* CdMn2O3 (space group C2/m, No. 12), spin-polarized, FM: DFT (LDA) (remark: doubtful: it includes the strain energy of another functional's geometry) formation energy -1.32 eV/atom
* HfSn2SiO8 (space group C2/m, No. 12): MACE-MPA-0 (machine-learned potential) (remark: without LO-TO splitting) highest zone-center phonon frequency 773 cm-1
* TlO4Cl (space group F-43m, No. 216): DFT-PBE lowest optical phonon at the zone centre (negative if imaginary) -64.74 cm⁻¹, mean electronic relative permittivity 2.513, long-wavelength refractive index (mean over directions) 1.585, birefringence (extraordinary less ordinary index) 0.000; vs experiment: TlO4Cl (Pnma): refractive index 1.6445 (at 589 nm, middle principal value)
* Sc3Ta3Al2N2 (space group Amm2, No. 38): DFT-PBEsol longest distance from N to its first shell of neighbours 2.230 Å
* Au2HgSiTe4 (space group I-42m): DFT (LDA) formation energy 0.02 eV/atom
* Pb3SSe2 (space group C2/m, No. 12), (001) biaxial strain, ε = +1.2%: HSEsol computed band gap 0.65 eV
* HfSe2, 2D slab: DFT-PBE ionization energy 5.58 eV
* NbWCN (space group P3m1, No. 156): DFT (LDA) (remark: doubtful: it includes the strain energy of another functional's geometry) formation energy -0.93 eV/atom
* AgGaBr4, 2D slab: revTPSS ionization energy 6.25 eV
* NdV3P3 (space group Pmc21): DFT-PBE volume 17.6 Å³/atom
* BaSrW2O8 (space group I-4, No. 82), under biaxial strain of +2.25% in the (001) plane, other dimensions fixed: DFT-HSE06 computed band gap 5.92 eV
* ordered Mg0.5Zn0.5 (space group Pm-3m, No. 221): PET-MAD-S 1.6 (machine-learned potential) (remark: without LO-TO splitting) highest zone-center phonon frequency 224 cm-1
* rhombohedral LiNiO2, (0001) biaxial strain, ε = +3.6%: DFT-PBE net magnetic moment 0.25 μB/atom
* fluorite-type NiSi2: GFN1-xTB (tight binding) volume 15.0 Å³/atom; vs experiment: volume 13.17 Å³/atom (diffraction)
* ScPb2SbO6 (space group Fm-3m, No. 225), (001) biaxial strain, ε = +1.5%: DFT-PBEsol density 8.320 g/cm³, mean distance to the nearest neighbour 2.170 Å, shortest distance from Sb to its first shell of neighbours 1.969 Å, longest distance from Sb to its first shell of neighbours 2.004 Å, strain normal to the (001) plane -0.952 %
* Sc2TaVAl2As2 (space group Pm): DFT-PBE density of states within about 0.2 eV of the Fermi level 0.364 states/eV per atom
* ZrTaSi2 (space group Pmmm, No. 47): DFT-PBE density 8.035 g/cm³, mean distance to the nearest neighbour 2.668 Å, lattice constant a 3.743 Å, lattice constant b 3.802 Å, lattice constant c 4.768 Å, mean distance from the Ta site to its 12 nearest neighbours 2.916 Å
* Sn2SiGeO8 (space group Cmmm), at 4 GPa: DFT-PBEsol computed band gap 1.62 eV
* NiAs-type CrTe: DFT-PBE lattice constant a 4.117 Å, lattice constant c 6.262 Å, density 6.490 g/cm³, mean distance to the nearest neighbour 2.846 Å, shortest distance from Te to its first shell of neighbours 2.846 Å, longest distance from Te to its first shell of neighbours 2.846 Å; vs experiment: a = 3.981 Å
* TaReS2Se2 (space group P3m1, No. 156): LDA (VWN) net magnetic moment 0.00 μB/atom
* alpha-cristobalite SiO2 (space group P41212), +3% biaxial strain in the (110) plane: DFT-HSE06 computed smallest direct gap 7.482 eV; vs experiment: unstrained SiO2 (P42/mnm): optical gap 8.75 eV (single crystal, 290 K, optical absorption threshold)
* EuNi3Ga2 (space group P6/mmm): PBE+U largest spin moment on one atom 6.740 μB
* Li2ZnOSe (space group P4/mmm, No. 123), uniaxial strain ∥ [100]: -1.2%: DFT-PBE (remark: doubtful: the gap is so narrow that the bands may be crossed or inverted) computed band gap 0.11 eV
* Rb2CO3 (space group P63/mcm, No. 193): rSCAN computed band gap 4.49 eV